| Crystal | Symmetry | System | experimental value | Method | Remark | Result |
|---|---|---|---|---|---|---|
| B2 NiMn | - | (110) facet, 10.1 Å thin film | - | DFT-PBEsol | - | electron work function 4.72 eV |
| Zr3CN2 | No. 164 | - | - | PET-OMAD-S (machine-learned potential) | - | E_form -1.67 eV/atom |
| 4H-Cu | P63/mmc | (0001) surface, 14.5 Å film | Cu (fcc, Fm-3m): mean surface energy = 1.75 J/m² | EAM (force field) | - | surface formation energy 1.22 J/m2 |
| Hf2S3Se | No. 156 | neutral S interstitial, pure-element reservoirs, 24-atom supercell | - | r2SCAN+D3(BJ)-ATM | - | formation enthalpy 1.31 eV |
| NbWS2Se2 | - | sheet | - | DFT (r2SCAN) | doubtful | electron work function 5.89 eV |
| Ge3Si | No. 44 | (010) facet, d_slab = 13.1 Å, hydrogen termination | - | DFT-PBE | - | CBM depth below vacuum 3.81 eV |
| MoGeSi | I4mm | (110) surface, 4.6 Å film | - | DFT-PBE | doubtful: it includes the strain energy of another functional's geometry | surface formation energy 1.81 J/m2 |
| Cd2HgTe3 (cadmium mercury telluride) | No. 6 | - | - | DFT (r2SCAN) | - | lattice parameter a 8.033 angstrom; length of lattice vector b 4.647 angstrom; c-axis lattice parameter 11.37 angstrom; mass density 6.327 g/cc; ⟨d_NN⟩ 2.840 angstrom; β angle of the conventional unit cell 90.05 ° |
| rutile VO2 | P42/mnm | (100) surface, 11.4 Å film | - | DFT-PBEsol | doubtful | surface formation energy 0.67 J/m2 |
| rock-salt HfC | Fm-3m | (110) surface, 9.9 Å film | - | DFT (r2SCAN) | - | near-Fermi-level density of states (DOS, window half-width ≈ 0.2 eV) 0.254 states/eV per atom |
| rock-salt PbSe | No. 225 | (110) facet, 13.2 Å thin film | - | r2SCAN+rVV10 | - | surface formation energy 0.50 J/m2 |
| NiAs-type MgTe | - | (10-10) facet, 7.2 Å thin film | - | PBE+D4 | - | surface formation energy 0.61 J/m2 |
| V2NbTe6 (vanadium niobium telluride) | No. 12 | - | - | DFT-PBEsol | - | atomic volume 24.1 Å^3/atom |
| ZrMoIr2Si2 (zirconium molybdenum iridium silicide) | No. 26 | (010) facet, 21.7 Å thin film | - | DFT-PBEsol | - | near-Fermi-level density of states (DOS, window half-width ≈ 0.2 eV) 0.621 states/eV per atom |
| Al3GaP4 (aluminum gallium phosphide) | No. 215 | - | - | rSCAN | - | calculated electronic band gap 1.96 eV |
| NbMoSe4 (niobium molybdenum selenide) | No. 51 | As replacing Se (next to 1 Mo and 2 Nb), site fraction 1/16 | - | DFT (LDA) | doubtful: the cells may differ in a second way, such as a distortion that only some of them made, so their differences needn't come from the stated change | near-Fermi-level density of states (DOS, window half-width ≈ 0.4 eV) 0.528 states/eV per atom |
| InGaAl2Se5S | No. 6 | - | - | hybrid DFT (HSE06) | doubtful: it includes the strain energy of another functional's geometry | mixing energy relative to InGaAl2Se6 and InGaAl2S6 in the Pm structure 12.51 meV atom⁻¹ |
| TaNb2WRu2 | P4mm | V substituting for Ta, 1 in 4 | - | DFT (r2SCAN) | - | near-Fermi-level density of states (DOS, window half-width ≈ 0.4 eV) 0.876 states/eV per atom |
| SrCl2 (strontium chloride) | No. 58 | (010) facet, 13.3 Å thin film | bulk SrCl2 (Fm-3m): band gap = 7.5 eV (Cl K and L2) | HSE06@PBE | - | calculated minimum direct band gap 6.450 eV |
| SnGe2SiO8 | No. 35 | - | - | hybrid DFT (HSE06) | - | calculated largest E_g near the Fermi energy 3.259 eV; calculated occupied-unoccupied gap 3.259 eV |
| SrPbZrTiO6 | No. 82 | (100) facet, 11.4 Å thin film | - | hybrid DFT (HSE06) | - | CBM depth below vacuum 2.74 eV |
| zinc-blende SiGe | No. 216 | (110) facet, d_slab = 9.8 Å, hydrogen termination | - | DFT-PBEsol | - | calculated minimum direct band gap 0.982 eV |
| CsCNS | No. 62 | - | - | PW91 | - | calculated largest E_g near the Fermi energy 4.456 eV; calculated occupied-unoccupied gap 4.456 eV |
| Co-Cu compound CoCu | No. 164 | - | - | MEAM (force field) | without LO-TO splitting | highest phonon wavenumber at q = 0 (without LO–TO splitting) 260 cm-1 |
| ilmenite CdTiO3 | No. 148 | (10-11) facet, 13.0 Å thin film | - | DFT-PBEsol | - | surface formation energy 1.08 J/m2 |
| Cd4S2TeSe | No. 121 | - | - | DFT-PBEsol | - | harmonic mean of the directional hole effective masses 0.177 mₑ; G_VRH 15.50 GPa; VRH Young's modulus 42.39 GPa; maximum zone-centre vibrational frequency of the computational cell 267.1 cm-1; mixing energy relative to Cd2SSe and Cd2STe in the P-4m2 structure 1.015 meV atom⁻¹; Hill-averaged Poisson ratio 0.367 |
| Ge2PBr | - | C replacing P in a sheet, +2% in-plane biaxial strain, 1 in 8 substituted | - | DFT-PBE | doubtful | total spin magnetic moment of the cell 0.279 μ_B; maximum spin magnetic moment on a single atom 0.031 μ_B |
| GaN (gallium nitride) | - | (110) film, about 8 Å thick, with aluminum in place of the outermost gallium | - | DFT (LDA) | - | CBM depth below vacuum 3.93 eV |
| V | Im-3m | (110) surface, 10.5 Å film | V (bcc, Im-3m): mean surface energy = 2.5 J/m² | PET-OMAD-S (machine-learned potential) | - | surface formation energy 2.44 J/m2 |
| Ge5Si2C | No. 156 | neutral C-on-Si antisite defect (site 1 of 2), 32-atom simulation cell | - | rev-vdW-DF2 | - | near-Fermi-level density of states (DOS, window half-width ≈ 0.4 eV) 0.128 states/eV per atom |
| Ni-Cu-Al compound NiCuAl3 | No. 156 | (11-20) facet, 8.2 Å thin film | - | DFT-PBE | - | electron work function 4.62 eV |
| rock-salt TiN | Fm-3m | (001) surface, 10.4 Å film | - | DFT (r2SCAN) | doubtful: it includes the strain energy of another functional's geometry | surface formation energy 1.37 J/m2 |